lutetium scandium silicide LuScSi in I4/mmm by r²SCAN -> volume 21.8 Å³/atom
Rb2SnO3 in Cmcm by HSE06+D3 -> volume 18.4 Å³/atom
orthorhombic LaGaO3 by HSEsol -> volume 11.5 Å³/atom; vs experimental value: volume 11.74 Å³/atom (diffraction)
intermetallic La4Ag3Ga in Pmm2 by r²SCAN -> volume 28.5 Å³/atom
HoOF in R-3m by optB86b-vdW -> volume 12.9 Å³/atom
intermetallic HfNbSn in Cmce by r²SCAN -> volume 20.9 Å³/atom
intermetallic Mg2TiRh3 in P-3m1 by r²SCAN -> volume 14.5 Å³/atom
CaB6O10 in P21/c by r²SCAN -> volume 10.2 Å³/atom
scandium titanium nitride Sc3TiN4 in Cmmm by r²SCAN+rVV10 -> volume 10.7 Å³/atom
perovskite-type GdRh3B by r²SCAN -> volume 14.7 Å³/atom; vs experimental value: volume 14.64 Å³/atom (diffraction)
Ni6InSi in P4/mmm by r²SCAN -> volume 11.5 Å³/atom
PbMg28Cd2ZnO32 in I4/mmm by r²SCANh -> volume 9.8 Å³/atom